Compound	Symmetry	Case	experiment	Functional	Remark	Result
CoAu	P4/nmm	-	-	PET-OMat-S (machine-learned potential)	-	V/N 14.5 A^3/atom
BaBi₂O₄	C2/m	under biaxial strain of +2.4% in the (100) plane, other dimensions fixed	-	r2SCAN+D3(BJ)	-	elastic strain energy 5.633 meV per atom; mean in-plane stress (negative in compression) 1.847 GPa
InGa3N4	Amm2	-2% biaxial strain in the (001) plane	-	r²SCAN	-	cell parameter a 3.204 angstrom; cell length b 6.427 angstrom; unit cell dimension c 9.499 angstrom; density ρ 6.453 g cm⁻³; nearest-neighbor distance averaged over all atoms 1.960 angstrom; d_min(In–first shell) 2.086 angstrom
RbCuCl2	P4/nmm	-	-	GGA-PBEsol	-	CBM effective mass 0.32 mₑ
TiWCu	P4/nmm	ε_biax = +1.2% in the (110) plane	-	GGA-PBEsol	-	λe-ph 0.258; electronic mean free path at room temperature 9.677 nm
Hf₃TaC₂N₂	Cmmm	with the lattice vectors of Hf₃ZrC₂N₂	-	HISS+SOC	-	DOS within ~0.2 eV of EF 0.225 states/eV per atom
TaCu	Pnma	-	-	r2SCAN+SOC	-	DOS within ~0.2 eV of EF 0.599 states/eV per atom
inverse perovskite Sc₃InN	-	-	-	r2SCAN+D3(BJ)	-	DOS within ~0.2 eV of EF 0.465 states/eV per atom
ordered CsK₁.₅Na₀.₅H₂F	C2	ε_biax = +0.5% in the (001) plane	-	GGA-PBEsol	without LO-TO splitting	highest-frequency Γ mode without LO–TO splitting 868 cm^-1
B₄PAsSb₂	R3m	-	-	GGA-PBEsol	-	V/N 15.2 A^3/atom
Ti2AuNiAl2	P-6m2	-	-	LDA	doubtful: it includes the strain energy of another functional's geometry	heat of formation -0.51 eV per atom
BaPt4Cd	F-43m	+2% biaxial strain in the (001) plane, other dimensions held	-	GGA-PBEsol	-	minimum optical phonon frequency ω_min at the Γ point (imaginary modes negative) 51.90 cm^-1
MgHg5Se4Te2	P3m1	-1% biaxial strain in the (0001) plane	-	r²SCAN	-	cell parameter a 4.398 angstrom; unit cell dimension c 21.98 angstrom; density ρ 7.209 g cm⁻³; nearest-neighbor distance averaged over all atoms 2.685 angstrom; d_min(Te–first shell) 2.786 angstrom; longest Te–X distance (X = first-shell neighbor) 2.839 angstrom
GdIr₂Ga₂	I4/mmm	+2% [001] uniaxial strain, lateral dimensions fixed	-	r²SCAN	without LO-TO splitting	highest-frequency Γ mode without LO–TO splitting 250 cm^-1
ordered Sc₀.₅In₀.₅N	C2/m	-	-	r²SCAN	-	heat of formation -1.02 eV per atom
Föppl-structure dilithium peroxide	-	-	volume = 8.37 Å³/atom (diffraction)	GGA-PBEsol	-	V/N 8.0 A^3/atom